Calculated properties

We ran r2SCAN meta-GGA on La3NbO7 (space group Cmcm) (-1.2% uniaxial strain along [100]) and found that its average volume per atom is 14.9 A^3/atom. In the lab, unstrained La3NbO7 (Cmcm) shows a volume of 15.01 Å³/atom (diffraction).

When SbGaS2Te (space group Imm2) is calculated with DFT (PBE), the average volume per atom is 32.3 A^3/atom.

We ran PET-OMat-S (machine-learned potential) on BiLiMg$_{14}$O$_{16}$ (space group P4/mmm, #123) (+2% biaxial strain in the (001) plane) and found that its average volume per atom is 10.5 A^3/atom.

When HfO$_{9}$Sr$_{3}$Ti$_{2}$ (space group P4/mmm, #123) (+2% biaxial strain in the (001) plane) is calculated with SevenNet-l3i5 (machine-learned potential), the average volume per atom is 13.4 A^3/atom.

When Co$_{6}$NbW (space group P4/mmm, #123) is calculated with PET-MAD-S 1.6 (machine-learned potential), the average volume per atom is 11.5 A^3/atom.

We ran RPBE on MoSi3O8 (space group P-4m2) (at 12 GPa) and found that its average volume per atom is 9.5 A^3/atom.

We ran rVV10 on Se$_{4}$SnW (space group P3m1, #156) and found that its average volume per atom is 24.5 A^3/atom.

When La$_{5}$NiO$_{16}$Sb$_{3}$ (space group P$\bar{1}$, #2) is calculated with PBE+U, the average volume per atom is 13.9 A^3/atom.

When Nb$_{3}$W (space group P4/mmm, #123) is calculated with r2SCAN meta-GGA, the average volume per atom is 17.4 A^3/atom.

We ran DFT (PBE) on Ge$_{2}$PdRu (space group P2$_{1}$, #4) and found that its average volume per atom is 15.1 A^3/atom.

We ran MACE-MPA-0 (machine-learned potential) on Co$_{2}$Fe$_{3}$Ni$_{7}$ (space group Pmmm, #47) (-2% biaxial strain in the (001) plane) and found that its average volume per atom is 11.0 A^3/atom.

When C$_{2}$HfSi (space group P3m1, #156) (-1.5% biaxial strain in the (0001) plane) is calculated with PET-MAD-S 1.6 (machine-learned potential), the average volume per atom is 12.8 A^3/atom.

We ran PET-MAD-S 1.6+D3(BJ) (machine-learned potential) on Al$_{7}$As$_{2}$N$_{2}$P$_{3}$ (space group Cm, #8) (at 1.5 GPa) and found that its average volume per atom is 17.0 A^3/atom.

We ran DFT (PBE) on Al$_{4}$Mo$_{6}$Nb$_{5}$Ta (space group C2, #5) and found that its average volume per atom is 16.4 A^3/atom.

We ran r2SCAN meta-GGA on trigonal tellurium (space group P3$_{1}$21, #152) and found that its average volume per atom is 36.0 A^3/atom. As measured, it has a volume of 33.94 Å³/atom (diffraction).

We ran CHGNet 0.3.0 (machine-learned potential) on Ba$_{2}$CuS$_{3}$ (space group P$\bar{6}$, #174) (at 1.5 GPa) and found that its average volume per atom is 33.7 A^3/atom.

We ran DFT (PBE) on CdZnTe2 (space group P3m1) and found that its average volume per atom is 32.5 A^3/atom.

We ran PET-MAD-S 1.6 (machine-learned potential) on InN$_{3}$Sc$_{2}$ (space group Immm, #71) and found that its average volume per atom is 11.8 A^3/atom.

We ran rigid-ion Morse (force field) on GeSi2O6 (space group C2) and found that its average volume per atom is 13.7 A^3/atom.

We ran DFT (PBE) on B1 gallium nitride and found that its average volume per atom is 9.7 A^3/atom. When GaN (P63mc) is measured, the volume is 11.52 Å³/atom (diffraction).

We ran DFT (PBEsol) on W2MoO9 (space group P-3m1) (-0.75% biaxial strain in the (0001) plane) and found that its average volume per atom is 13.6 A^3/atom.

We ran r2SCAN meta-GGA on CHfMoSi (space group R3m, #160) and found that its average volume per atom is 14.2 A^3/atom.

When Pb$_{3}$S$_{2}$Te (space group P$\bar{3}$m1, #164) is calculated with DFT-LDA, the average volume per atom is 26.8 A^3/atom.

When Mn3Ni3SbP2 (space group P-6) is calculated with MACE-MPA-0 (machine-learned potential), the average volume per atom is 12.9 A^3/atom.

When Heusler GeMnNi$_{2}$ (at 3 GPa) is calculated with PET-OMat-S (machine-learned potential), the average volume per atom is 11.9 A^3/atom.

When Ba$_{2}$O$_{6}$SnZr (space group P4/mmm, #123) (-1.5% biaxial strain in the (100) plane) is calculated with PET-OMAD-S (machine-learned potential), the average volume per atom is 14.0 A^3/atom.

We ran DFT (PBEsol) on CdZnW2O8 (space group P2) (-3% biaxial strain in the (010) plane) and found that its average volume per atom is 11.5 A^3/atom.

When AlInO$_{3}$ (space group Pm$\bar{3}$m, #221) (at 6 GPa) is calculated with DFT-LDA, the average volume per atom is 9.4 A^3/atom.

When Na$_{2}$NbO$_{6}$Ta (space group R$\bar{3}$, #148) is calculated with DFT (PBEsol), the average volume per atom is 11.8 A^3/atom.

When Nb2O5 (space group Pmmn) (+1% uniaxial strain along [001]) is calculated with DFT (PBEsol), the average volume per atom is 14.0 A^3/atom. As measured, unstrained Nb2O5 (C2/c) has a volume of 11.91 Å³/atom (diffraction).

We ran PET-OMat-S (machine-learned potential) on ClCoNiP (space group P3m1, #156) and found that its average volume per atom is 15.6 A^3/atom.

We ran PBE+D3(BJ) on B$_{4}$N$_{3}$P (space group Imm2, #44) and found that its average volume per atom is 10.5 A^3/atom.